First-principles data

Crystal  Symmetry  Case  Theory  Remark  Result  measured
davemaoite (monocalcium silicate)  Pm-3m, No. 221  hydrogen at the oxygen position, substituted fraction x = 1/24  hybrid DFT (HSE06)  -  a-axis length 3.583 angstrom; ⟨d_NN⟩ (dopant site, 2-fold coordination) 1.839 angstrom; relative change in mean atomic volume 1.329 %  -
CdPb4Se2Te3  Cm, No. 8  iodine at the selenium position (next to 3 Cd and 3 Pb), substituted fraction x = 1/6  DFT (PBEsol)  -  a-axis length 7.663 angstrom; b 4.434 angstrom; length of lattice vector c 18.18 angstrom; ⟨d_NN⟩ (dopant site, 6-fold coordination) 3.258 angstrom; relative change in mean atomic volume 1.992 %  -
Al2As4Ba2Sr  P-1, No. 2  -  DFT (r2SCAN)  -  a-axis length 4.194 angstrom; b 7.959 angstrom; length of lattice vector c 8.463 angstrom  -
Pd4Te  Fdd2  -  DFT (PBEsol)  -  a-axis length 9.613 angstrom; b 13.24 angstrom; length of lattice vector c 5.040 angstrom; density ρ 11.46 g cm⁻³; average nearest-neighbour interatomic distance 2.644 angstrom; minimum distance between any two atoms 2.643 angstrom  Pd4Te (primitive cubic): density = 11.4 g/cm³ (pycnometry)
L12 Cu3Pt  -  iron at the platinum position, 25% Fe substitution  DFT (PBEsol)  -  a-axis length 3.648 angstrom; ⟨d_NN⟩ (dopant site, 12-fold coordination) 2.547 angstrom; relative change in mean atomic volume -1.478 %  -
I6PbTh  P-31c, No. 163  -  DFT (r2SCAN)  -  a-axis length 7.746 angstrom; length of lattice vector c 14.27 angstrom; density ρ 5.376 g cm⁻³; average nearest-neighbour interatomic distance 3.101 angstrom; mean bond length at the I site for 2-fold coordination 3.162 angstrom  -
Hf2PtS2Se4  Cm, No. 8  -  r2SCAN+D3(BJ)  -  a-axis length 13.80 angstrom; b 3.677 angstrom; length of lattice vector c 8.618 angstrom; density ρ 7.412 g cm⁻³; average nearest-neighbour interatomic distance 2.513 angstrom; β (conventional cell) 107.3 degrees  -
Au7CuIn2Sb2  Fmmm  Ag substituting for Au (6-fold site), 1 in 14  DFT (PBEsol)  -  a-axis length 5.523 angstrom; b 5.588 angstrom; length of lattice vector c 33.35 angstrom; ⟨d_NN⟩ (dopant site, 6-fold coordination) 2.783 angstrom; relative change in mean atomic volume 0.134 %  -
Al2GaInN4  P3m1, No. 156  carbon at the nitrogen position (site 7 of 8), substituted fraction x = 1/24  DFT (r2SCAN)  -  a-axis length 3.221 angstrom; length of lattice vector c 21.25 angstrom; ⟨d_NN⟩ (dopant site, 4-fold coordination) 2.060 angstrom; relative change in mean atomic volume 0.395 %  -
Na2O6TeTi  R3, No. 146  nitrogen at the oxygen position (site 2 of 2), substituted fraction x = 1/18  hybrid DFT (HSE06)  -  a-axis length 5.215 angstrom; length of lattice vector c 15.96 angstrom; ⟨d_NN⟩ (dopant site, 2-fold coordination) 2.034 angstrom; relative change in mean atomic volume 1.115 %  -
Al6AsP3Sb2  Pm, No. 6  -  DFT (r2SCAN)  -  a-axis length 5.733 angstrom; b 4.054 angstrom; length of lattice vector c 12.17 angstrom  -
W16Ge4GaSi27  I4mm  -  DFT (r2SCAN)  -  a-axis length 9.123 angstrom; length of lattice vector c 15.76 angstrom  -
double perovskite Ca2FeO6Os  -  niobium at the osmium position, substituted fraction x = 1/4  DFT (PBEsol)  doubtful  a-axis length 5.339 angstrom; b 5.520 angstrom; length of lattice vector c 9.301 angstrom; ⟨d_NN⟩ (dopant site, 6-fold coordination) 1.976 angstrom; relative change in mean atomic volume 0.866 %  -
Cl2O6Sr  Fdd2, No. 43  bromine at the chlorine position, substituted fraction x = 1/8  DFT (r2SCAN)  -  a-axis length 11.55 angstrom; b 12.62 angstrom; length of lattice vector c 7.471 angstrom; ⟨d_NN⟩ (dopant site, 3-fold coordination) 1.665 angstrom; relative change in mean atomic volume 0.841 %  -
PtNi7Ge5Si3  Pm  -  DFT (r2SCAN)  -  a-axis length 5.282 angstrom; b 3.450 angstrom; length of lattice vector c 11.58 angstrom  -
chalcopyrite copper gallium selenide  I-42d, No. 122  titanium at the gallium position, substituted fraction x = 1/8  DFT (r2SCAN)  -  a-axis length 5.604 angstrom; length of lattice vector c 11.18 angstrom; ⟨d_NN⟩ (dopant site, 4-fold coordination) 2.483 angstrom; relative change in mean atomic volume 0.562 %  -
magnesium aluminum oxide spinel  -  manganese at the aluminum position, substituted fraction x = 1/16  DFT (r2SCAN)  -  a-axis length 8.101 angstrom; ⟨d_NN⟩ (dopant site, 6-fold coordination) 2.011 angstrom; relative change in mean atomic volume 0.849 %  -
GeSi7Ti6Zr2  Cm, No. 8  -  DFT (r2SCAN)  -  a-axis length 10.19 angstrom; b 7.373 angstrom; length of lattice vector c 8.347 angstrom  -
BeO6V2  C2, No. 5  -  DFT (r2SCAN)  -  a-axis length 9.164 angstrom; b 3.656 angstrom; length of lattice vector c 6.300 angstrom; β (conventional cell) 92.61 degrees  -
Al3GaIn2N6  Pm, No. 6  boron at the aluminum position (site 3 of 3), substituted fraction x = 1/6  DFT (r2SCAN)  -  a-axis length 4.496 angstrom; b 3.206 angstrom; length of lattice vector c 9.721 angstrom; ⟨d_NN⟩ (dopant site, 4-fold coordination) 1.699 angstrom; relative change in mean atomic volume -3.704 %  -
L12 FeNi3  Pm-3m, No. 221  rhodium at the iron position, substituted fraction x = 1/8  DFT (r2SCAN)  -  a-axis length 3.524 angstrom; ⟨d_NN⟩ (dopant site, 12-fold coordination) 2.516 angstrom; relative change in mean atomic volume 0.900 %  -
Ag5Al7  Cmmm  Sn substituting for Al (next to 7 Ag and 5 Al), 14.3% Sn  DFT (r2SCAN)  -  a-axis length 5.817 angstrom; b 17.91 angstrom; length of lattice vector c 3.966 angstrom; ⟨d_NN⟩ (dopant site, 12-fold coordination) 2.984 angstrom; relative change in mean atomic volume 5.121 %  -
Ba2LaO6Ta  C2/m, No. 12  vanadium at the tantalum position, substituted fraction x = 1/4  hybrid DFT (HSE06)  -  a-axis length 10.46 angstrom; b 6.053 angstrom; length of lattice vector c 6.114 angstrom; ⟨d_NN⟩ (dopant site, 6-fold coordination) 1.899 angstrom; relative change in mean atomic volume -1.674 %  -
CaCu2S2  P-3m1  -  hybrid DFT (HSE06)  -  a-axis length 3.934 angstrom; length of lattice vector c 6.519 angstrom; density ρ 4.396 g cm⁻³; average nearest-neighbour interatomic distance 2.484 angstrom; minimum distance between any two atoms 2.401 angstrom  a = 3.94, c = 6.523 Å (single crystal, single-crystal X-ray diffraction)